compound; symmetry; system; method; remark; calculated direct band gap [eV]; experiment
TaNbO₅; No. 6; +2.4% biaxial strain in the (001) plane; HSE06; -; 3.159; -
hexagonal ZnS; -; -; GW (G0W0 from PBE); -; 3.437; band gap = 3.91 eV (2H, 2 K, gap at Gamma)
cubic LaAlO3; Pm-3m; -1.5% biaxial strain in the (001) plane; PBE; -; 3.446; unstrained LaAlO3 (perovskite, R-3c): band gap = 5.6 eV
LaYTaNbO₈; No. 3; -; WC; -; 3.737; -
fluorite-type PbF₂; -; -; GW (G0W0 from PBE); -; 6.555; band gap = 5.0 eV (CaF2 type, approximate)
GaPSe4; I-4; -1.2% biaxial strain in the (001) plane; HSE06@PBE; -; 2.789; -
Pb₂SnS₂Te; No. 71; -; mBJ; -; 0.394; -
tetragonal BiOCl; P4/nmm; -; HSE06@PBE; -; 4.129; smallest direct gap = 3.5 eV (298 K, optical absorption)
YAl₄BN₆; No. 156; at 3 GPa; HSE06@PBE; -; 3.921; -
ScN; No. 194; +0.75% biaxial strain in the (0001) plane; LDA; -; 1.006; unstrained ScN (rock-salt, Fm-3m): smallest direct gap = 2.1 eV
KBr; No. 225; on the lattice of KCl; HSE06@PBE; -; 5.827; unstrained KBr (Fm-3m): band gap = 7.6 eV
AlIn₃Sb₂As₂; No. 35; at 3 GPa; HSE06; -; 0.823; -
ZrHfO₄; No. 115; -1% biaxial strain in the (001) plane; HSE06@PBE; -; 6.478; -
SrIn2SbP; P63mc; +1.5% uniaxial strain along [0001], other dimensions held; PBE0@PBE; doubtful: the step to a band edge, which was taken from another method's bands, may not hold here; 0.584; -
Y₂HfSiO₇; No. 8; +0.5% uniaxial strain along [001]; PBE0@PBE; -; 7.352; -
Ta₂O₅; No. 59; -; vdW-DF2; -; 2.891; Ta2O5 (Amm2): band gap = 4.0 eV (powder, diffuse reflectance)
In₂TeSe; -; two-dimensional (2D) nanosheet; PBEsol; -; 1.156; -
SnO2; P6222; -; PBE; -; 1.891; SnO2 (rutile, P42/mnm): band gap = 3.59 eV
Lu₄O₃Se₃; No. 8; on the lattice of Lu4O3S3; PBE; -; 1.328; -
MgCdZn2O4; Pm; -; HSE06@PBE; -; 2.311; -
Ga₅P₄As; No. 160; -; B3LYP; -; 2.208; GaP0.8As0.2 (alloy, F-43m): smallest direct gap = 2.44 eV (polycrystal, 1e+17 carriers per cm³, 300 K, electroreflectance)
β-InSe; -; started as P63/mmc; r²SCAN; -; 0.778; band gap = 1.34 eV (as the energy of the lowest free exciton, at 17 K, by optical absorption, on a single crystal)
MgZnTi₂O₆; No. 146; -; PBE; -; 3.277; -
GeSi₃O₈; No. 65; -; HSE06@PBE; -; 5.565; -